First-principles data

Co$_2$B (I4/mcm); HSE06; electronic density of states near the Fermi level (within about 0.4 eV): 0.239 states/eV per atom; spin polarisation in the vicinity of the Fermi level: -22.88 %; highest spin magnetic moment among all atomic sites: 1.673 Bohr magnetons [lab value: ordered moment 0.81 μB (single crystal, for Co, magnetometry)]
CaIrIn4 (Pmma); HSEsol; electronic density of states near the Fermi level (within about 0.4 eV): 0.213 states/eV per atom
Cu$_4$In (C2/c); r²SCAN+D3(BJ)-ATM; electronic density of states near the Fermi level (within about 0.4 eV): 0.284 states/eV per atom
Sr$_4$MnRe$_3$Si$_4$ (I$\bar{4}$2m); PBEsol (remark: not the ground state); electronic density of states near the Fermi level (within about 0.4 eV): 0.723 states/eV per atom; spin polarisation in the vicinity of the Fermi level: -2.37 %; Hill-averaged shear modulus G$_H$: 24.44 GPa; Young's modulus E in the Hill approximation: 58.70 GPa; highest phonon frequency at q = 0 for the cell used in the calculation: 361.6 1/cm; highest spin magnetic moment among all atomic sites: 2.898 Bohr magnetons
Zr$_2$MoSi$_2$ (P4/mbm); r²SCAN; electronic density of states near the Fermi level (within about 0.4 eV): 0.370 states/eV per atom; Hill-averaged shear modulus G$_H$: 109.3 GPa; Young's modulus E in the Hill approximation: 270.5 GPa; stiffness matrix element C11: 298.6 GPa; stiffness matrix element C12: 135.3 GPa; stiffness matrix element C13: 106.5 GPa
ZrMoSi4C6 (Pmm2), Sc substituting for Zr, 1 in 4; r²SCAN+rVV10; electronic density of states near the Fermi level (within about 0.4 eV): 0.192 states/eV per atom
Zr$_2$Co$_2$Al (C2/m); BEEF-vdW; electronic density of states near the Fermi level (within about 0.4 eV): 0.932 states/eV per atom
1T-TiSe$_2$, lutetium incorporated on the titanium sublattice ($\mathrm{Lu_{Ti}}$), with 25% lutetium; HSE06+D3(BJ); electronic density of states near the Fermi level (within about 0.4 eV): 0.225 states/eV per atom
V3Ga2N (P4132); LDA; electronic density of states near the Fermi level (within about 0.4 eV): 0.654 states/eV per atom
Ag$_4$CuAl$_3$ (P2/m), neutral silver vacancy ($\mathrm{V_{Ag}}$) (next to 4 Ag, 4 Al and 4 Cu), supercell size: 32 atoms; r²SCAN; electronic density of states near the Fermi level (within about 0.4 eV): 0.253 states/eV per atom
ZrIr$_2$Pd (P4/mmm), neutral palladium on the zirconium site ($\mathrm{Pd_{Zr}}$), supercell size: 32 atoms; r²SCAN+SOC; electronic density of states near the Fermi level (within about 0.4 eV): 0.796 states/eV per atom
Pt$_2$In$_3$ (P$\bar{3}$m1), lead incorporated on the indium sublattice ($\mathrm{Pb_{In}}$) (6-fold site), substituted fraction x = 1/18; HSE06; electronic density of states near the Fermi level (within about 0.4 eV): 0.218 states/eV per atom